Calculated properties

With MEAM (force field), we obtain for Zr2Ag in I4/mmm, tetragonal (-1% strain applied along the [100] axis) an E_strain of 0.356 meV/atom and a longitudinal stress in uniaxial tension (+) or compression (−) of -0.545 GPa.
With LDA, we obtain for WC-type MoC (+1.5% shear deformation between [1-100] and [11-20]) a calculated VBM–CBM gap of 0.00 eV. Experiment gives unstrained MoC (phase not stated) a band gap of 0 eV (a metal, no gap).
Calculations on Ga3Al3N4As2 in Pmm2, orthorhombic (-1% strain applied along the [010] axis) with r2SCAN yield a length of lattice vector a of 3.422 angstrom, a lattice constant b of 3.429 angstrom, a lattice constant c of 14.41 angstrom, a mass density of 4.870 g/cm3, an average nearest-neighbor distance of 2.030 angstrom and a shortest As–neighbor distance in the first coordination shell of 2.333 angstrom.
With PET-OMAD-S (machine-learned potential), we obtain for high-temperature clinoenstatite (MgSiO3) in C2/c, monoclinic (-2% strain applied along the [010] axis) a volume of 10.8 Å3/atom. When unstrained MgSiO3 (Pbca) is measured, the volume is 10.39 Å³/atom (diffraction).
Calculations on a sheet of MnPTe3 with HSE06 yield a calculated VBM–CBM gap of 0.00 eV.
Calculations on Y2GeSiO7 in Cm, monoclinic with PBE (remark: without LO-TO splitting) yield a highest-frequency Γ mode without LO–TO splitting of 985 cm⁻¹.
Calculations on MgHg4Se3Te2 in R3m, rhombohedral with PET-OMat-S (machine-learned potential) yield an elastic stiffness c44 of 11.27 GPa, a Hill-averaged Poisson ratio of 0.340, an isotropic aggregate VP of 2.874 km s⁻¹, a transverse acoustic velocity vT in polycrystalline form of 1.416 km s⁻¹ and a Debye temperature from elastic constants of 148.4 K.
With PBEsol, we obtain for Mg4VN4 in P-43m, cubic (biaxial ε∥ = -2.4%, (110) plane) a volume of 11.7 Å3/atom.
Calculations on HfTiV2O8 in Imm2, orthorhombic (biaxial ε∥ = -0.8%, (001) plane) with HSE06 yield a net spin moment of 0.17 μB per atom.
Calculations on zinc blende SiGe in F-43m, cubic with r2SCAN yield a calculated VBM–CBM gap of 0.77 eV. As measured, Si0.5Ge0.5 (alloy, amorphous) has an optical gap of 1.45 eV (film, hydrogenated a-Si,Ge:H, about 50 at.% Ge, glow discharge, Tauc plot).
With PBE+D3(BJ), we obtain for Mg2Br3I in P3m1, trigonal (-1.5% strain applied along the [11-20] axis) a volume of 27.9 Å3/atom.
With GFN1-xTB (tight binding), we obtain for NbWS4 in P-6m2, hexagonal (biaxial ε∥ = -1.6%, (0001) plane) a density of states N(E) averaged over approximately EF ± 0.2 eV of 0.700 states/eV per atom, an E_strain of 4.847 meV/atom and a mean in-plane normal stress in the tension-positive convention of -3.194 GPa.
With SevenNet-l3i5 (machine-learned potential), we obtain for VGeO4 in Cmmm (remark: without LO-TO splitting) a highest-frequency Γ mode without LO–TO splitting of 737 cm⁻¹.
With MEAM (force field), we obtain for Mn2FeCo in Pmm2, orthorhombic (uniaxially strained by +2% along [001], zero transverse strain) an E_strain of 3.348 meV/atom and a longitudinal stress in uniaxial tension (+) or compression (−) of 4.418 GPa.
With PBEsol, we obtain for CuAl4 in Ccce, orthorhombic a volume of 16.6 Å3/atom.
Calculations on PdNi3SiGe3 in Pm, monoclinic with optB86b-vdW yield a density of states N(E) averaged over approximately EF ± 0.2 eV of 0.313 states/eV per atom.
Calculations on Ag3SBr in R3, rhombohedral with vdW-DF-cx yield an E_form of -0.23 eV per atom.
With PBEsol, we obtain for GaAlB2N4 in P3m1, trigonal (biaxial ε∥ = -3%, (0001) plane) a lattice strain Δd/d0 of the (0001) planes of 0.860 %.
With PBE, we obtain for HfSnSi2O8 in I-4m2, tetragonal (biaxial ε∥ = -1.2%, (001) plane) a volume of 10.8 Å3/atom.
Calculations on Hg2SSe in P3m1, trigonal with Stillinger-Weber (force field) yield a volume of 26.6 Å3/atom.
Calculations on Hf4TiB5 in Immm, orthorhombic (constrained to the Hf4TiC5 lattice) with PBEsol yield a density of states N(E) averaged over approximately EF ± 0.2 eV of 0.488 states/eV per atom.
With PBEsol, we obtain for BaMnSb2 in I4/mmm, tetragonal (biaxial ε∥ = -2.4%, (100) plane) a volume of 27.9 Å3/atom. Measurements on unstrained BaMnSb2 (I4/mmm) find a volume of 31.22 Å³/atom (diffraction).
With r²SCAN+D3(BJ), we obtain for Al2TeSe in P3m1, trigonal a compression modulus of 27 GPa.
With TPSS, we obtain for a sheet of As4Se4BrClI2 (+0.75% uniaxial strain along a shortest lattice vector) a hole conductivity effective mass (directional harmonic mean) of 1.016 m_e.
With LDA, we obtain for TiPtSe2Te2 in P-3m1, trigonal (remark: doubtful: it includes the strain energy of another functional's geometry) an E_form of -0.69 eV per atom.
With WC, we obtain for WTiSi2 in Pmm2, orthorhombic ((001)-plane biaxial strain: +2%, cell clamped out of plane) a density of states N(E) averaged over approximately EF ± 0.2 eV of 0.414 states/eV per atom and a Fermi velocity averaged over the Fermi surface of 5.913 10⁵ m/s.
With HSE06@PBE, we obtain for InGa2P3 in Imm2, orthorhombic (at 8 GPa) a calculated minimum vertical band gap of 2.351 eV.
With LDA, we obtain for TiMo in C2/m, monoclinic (+2.25% strain applied along the [001] axis) a length of lattice vector a of 9.893 angstrom, a lattice constant b of 3.076 angstrom, a lattice constant c of 6.474 angstrom, a mass density of 7.808 g/cm3, an average nearest-neighbor distance of 2.638 angstrom and a shortest Ti–neighbor distance in the first coordination shell of 2.628 angstrom.
Calculations on Si4C in C2/m, monoclinic (at 9 GPa) with PBEsol yield a longest C bond length in the first coordination shell of 1.902 angstrom and a volume strain εV of -7.182 %.
With MACE-MPA-0 (machine-learned potential), we obtain for TiVSi2 in Pmm2, orthorhombic ((010)-plane biaxial strain: +2.4%, cell clamped out of plane) an E_strain of 15.57 meV/atom and a mean in-plane normal stress in the tension-positive convention of 7.125 GPa.
With PW91, we obtain for wurtzite GaN in P63mc a frequency of the lowest Γ-point optical mode (negative values denote imaginary frequencies) of 133.5 cm⁻¹.
With MACE-MPA-0 (machine-learned potential), we obtain for InGaNSb in Pmm2, orthorhombic (remark: doubtful: it relaxed to a cell whose proportions differ from the given one's by over 8%) a Voigt–Reuss–Hill shear modulus of 13.36 GPa, a Hill Young's modulus EH of 37.20 GPa, a Hill-averaged Poisson ratio of 0.392, an isotropic aggregate VP of 3.486 km s⁻¹, a transverse acoustic velocity vT in polycrystalline form of 1.470 km s⁻¹ and a Debye temperature from elastic constants of 178.0 K.